First-principles data

At the HSE level, the Rb-K-Cu-Bi compound RbK2Cu3Bi2 [R-3m] shows an atomic volume of 31.2 Å³/atom. At the GGA-PBEsol level, the Rh-Pt compound RhPt8 [I4/mmm] shows an atomic volume of 14.9 Å³/atom. At the PET-OMat-S (machine-learned potential) level, D019 WCo3 (ε_biax = +0.8% in the (10-10) plane) shows an atomic volume of 11.6 Å³/atom. In the lab, unstrained WCo3 (P63/mmc) shows a volume of 11.69 Å³/atom (diffraction). At the BEEF-vdW level, nickel aluminum germanide (Ni7AlGe2) [I4/mmm] shows an atomic volume of 12.9 Å³/atom. According to r2SCAN+D3(BJ), HfZrSe2Te2 [P-3m1] (ε_biax = -0.5% in the (0001) plane) has an atomic volume of 27.9 Å³/atom. According to GGA-PBEsol, the Co-Ga-Al compound CoGaAl2 [Cmcm] has an atomic volume of 13.8 Å³/atom. At the r2SCAN+rVV10 level, titanium cobalt palladium silicide (Ti2CoPd2Si4) [P-3m1] (uniaxial strain ε = -0.8% along [11-20]) shows an atomic volume of 15.3 Å³/atom. At the MACE-MPA-0 (machine-learned potential) level, BaMgBiTaO6 [F-43m] shows an atomic volume of 13.5 Å³/atom. According to HSE, the Nb-V-Pt compound Nb2VPt [P42/mmc] (spin-paired calculation) has an atomic volume of 16.0 Å³/atom. According to SevenNet-l3i5 (machine-learned potential), dicobalt phosphide [I4/mmm] has an atomic volume of 11.6 Å³/atom. As measured, Co2P (Pnma) has a volume of 10.92 Å³/atom (diffraction). According to r2SCAN+rVV10, the Ni-Ga compound Ni8Ga [I4/mmm] has an atomic volume of 10.6 Å³/atom. At the rigid-ion Morse (force field) level, lithium metastannate [Cmc21] (remark: doubtful: it relaxed to a cell whose proportions differ from the given one's by over 8%) shows an atomic volume of 11.9 Å³/atom. At the r²SCAN level, Pb3MgHg2Te6 [Cmmm] (at 8 GPa) shows an atomic volume of 27.6 Å³/atom. According to SevenNet-l3i5 (machine-learned potential), Cs2La2OSe3 [P3m1] has an atomic volume of 32.1 Å³/atom. At the PET-MAD-S 1.6 (machine-learned potential) level, the W-Mo-Ni compound WMo2Ni2 [I4mm] shows an atomic volume of 13.7 Å³/atom. According to rev-vdW-DF2, niobium(IV) selenide [P63/mmc] (ε_biax = -2% in the (0001) plane) has an atomic volume of 20.9 Å³/atom. Experimentally, unstrained NbSe2 (P-6m2) has a volume of 22.24 Å³/atom (diffraction). At the r2SCAN+rVV10 level, the Ti-Mo-Cu compound Ti5Mo6Cu [Immm] shows an atomic volume of 15.2 Å³/atom. According to OFR2, rocksalt tin monotelluride [Fm-3m] (uniaxial strain ε = -2.4% along [001]) has an atomic volume of 30.5 Å³/atom. Experimentally, unstrained SnTe (Fm-3m) has a volume of 31.45 Å³/atom (diffraction). At the HSE level, hafnium manganese rhodium germanide (HfMnRhGe) [F-43m] shows an atomic volume of 14.4 Å³/atom. According to EAM (force field), the Ti-Mo compound Ti4Mo3 [Cm] (ε_biax = -1% in the (010) plane) has an atomic volume of 16.5 Å³/atom. According to HSE, Na2UO4 [Cmmm] has an atomic volume of 16.4 Å³/atom. Measurements on Na2UO4 (Pccn) find a volume of 14.49 Å³/atom (diffraction). According to EAM (force field), the W-Mo compound W3Mo4 [Fmm2] (pressure: 6 GPa) has an atomic volume of 15.5 Å³/atom. At the r²SCAN level, the Mg-Sn-Bi compound MgSnBi2 [I-42d] (pressure: 6 GPa) shows an atomic volume of 33.0 Å³/atom. According to GGA-PBEsol, GeSnO3 [Pm-3m] has an atomic volume of 12.8 Å³/atom. According to r²SCAN, the Ti-Co-Cu-Al compound Ti4CoCu8Al3 [P4/mmm] (pressure: 4 GPa) has an atomic volume of 13.0 Å³/atom. According to BLYP, Hf4BC3 [Pm-3m] has an atomic volume of 13.4 Å³/atom. At the r²SCAN level, B2 nickel monoaluminide [Pm-3m] shows an atomic volume of 11.7 Å³/atom. As measured, it has a volume of 11.96 Å³/atom (diffraction). At the PBEsol+D3(BJ) level, Sb2TeSeS [C2/m] shows an atomic volume of 25.8 Å³/atom. At the GGA-PBEsol level, InPb2 [I4/mmm] shows an atomic volume of 28.7 Å³/atom. According to SCAN, RaAs2O6 [P-31m] has an atomic volume of 14.0 Å³/atom. At the r2SCAN+D3(BJ) level, Ti3S3Se2Te [P3m1] shows an atomic volume of 21.2 Å³/atom. At the HSE level, MgHgTe2 [Pmn21] (+0.75% uniaxial strain along [010]) shows an atomic volume of 34.6 Å³/atom.